DFT results

Q: What does revPBE give for Li2ZrN2 (P-3m1)?
A: The computed lowest direct bandgap is 2.448 eV.

Task: estimate the DFT-PBE result for the (11$\bar{2}$0) facet of trigonal Ga$_2$NAs (P3m1) (3.6 Å thick).
Answer: mean nearest-neighbour distance 2.003 Å, slab thickness between the outermost nuclei 2.903 Å and shortest nearest-neighbor distance 1.861 Å

Task: estimate the WC result for a neutral Pd antisite on the Cd site in cubic Li$_2$CdPd (Fm$\bar{3}$m) (relative to the pure elements, supercell of 32 atoms) (remark: doubtful: it includes the strain energy of another functional's geometry).
Answer: E$_f$ -0.08 eV

Task: estimate the MACE-MPA-0 (machine-learned potential) result for a neutral N vacancy (next to 2 Ga, 1 Sc and 1 Y) in monoclinic ScGaYAlN$_4$ (Pm) (relative to the pure elements, supercell of 32 atoms).
Answer: E$_f$ 2.53 eV

Task: estimate the DFT-r2SCAN result for a neutral Sb-on-Ga antisite in InGaAsSb (R3m) (52-atom cell, from the pure elements) (remark: doubtful: it includes the strain energy of another functional's geometry).
Answer: E$_f$ 1.50 eV

Q: What does PET-OMAD-S (machine-learned potential) give for alpha-Sn (Fd$\bar{3}$m)?
A: The G$_{Hill}$ is 18.45 GPa, the VRH Young's modulus is 48.25 GPa, the second-order elastic constant C$_{11}$ is 57.78 GPa, the second-order elastic constant C$_{12}$ is 33.83 GPa, the second-order elastic constant C$_{44}$ is 24.65 GPa and the Hill-averaged Poisson ratio is 0.308.
Experimentally, it has a C11 of 69 GPa (gray tin, 300 K), a C12 of 29.3 GPa (gray tin) and a C44 of 36.2 GPa (gray tin). Experimentally, Sn (I41/amd) has a shear modulus of 18 GPa and a Young's modulus of 44.3 GPa (298 K, commercially pure). Experimentally, Sn (tetragonal, I41/amd) has a Poisson's ratio of 0.33 (298 K).

Task: estimate the DFT-PBEsol result for Hf substituting for Y in YScInN3 (P3m1) (1 in 4).
Answer: computed largest eigenvalue gap in the neighborhood of the Fermi level 0.985 eV and computed occupied-unoccupied gap 0.000 eV

Q: What does DFT (LDA) give for Zn substituting for Mn in Sc2MnSe4 (I41/amd) (1 in 4) (remark: doubtful: it includes the strain energy of another functional's geometry)?
A: The energy of substitution is -0.92 eV.